At the r²SCAN level, a Sb(Si) center in Al3SrSi (I4mm) (1-in-5 replacement) shows a N(E) within ~0.4 eV of EF of 0.388 states/eV per atom.

According to PBEsol, a S(Pb)^{0} center (site 2 of 3) in SnPb3SSe3 (P1) (32-atom supercell) (remark: doubtful: the cells may differ in a second way, such as a distortion that only some of them made, so their differences needn't come from the stated change) has a calculated energy gap between occupied and unoccupied states of 0.140 eV.

At the HISS level, a Ru(Pd) center in A15 PdV3 (1-in-8 replacement) shows a N(E) within ~0.4 eV of EF of 0.686 states/eV per atom.

According to r2SCAN+SOC, Zr substituting for Ta (site 2 of 2) in Ta3W4Mo (P4/mmm) (1 in 12) (remark: doubtful: it includes the strain energy of another functional's geometry) has a substitution energy E_sub of 0.96 eV.

At the PBEsol level, a Co(Ni) center in In5Ni2Zr (C2/m) (1-in-8 replacement) shows a N(E) within ~0.4 eV of EF of 0.426 states/eV per atom.

According to HISS+SOC, tetragonal Pb3O4 has a calculated maximum gap around the Fermi energy of 2.601 eV and a calculated energy gap between occupied and unoccupied states of 2.601 eV. In the lab, it shows a band gap of 2.1 eV (powder, optical).

According to r2SCAN+rVV10, a S(Sb) center (site 3 of 3) in Al5InAs3Sb3 (P3m1) (1-in-9 replacement) (remark: doubtful: it includes the strain energy of another functional's geometry) has a substitution energy E_sub of -0.48 eV.

At the HSE06 level, a W(Mo)^{0} center in Mo2TiWTe8 (P-6m2) (48-atom simulation cell, with respect to the elemental phases) (remark: doubtful: it includes the strain energy of another functional's geometry) shows a defect formation energy of 0.59 eV.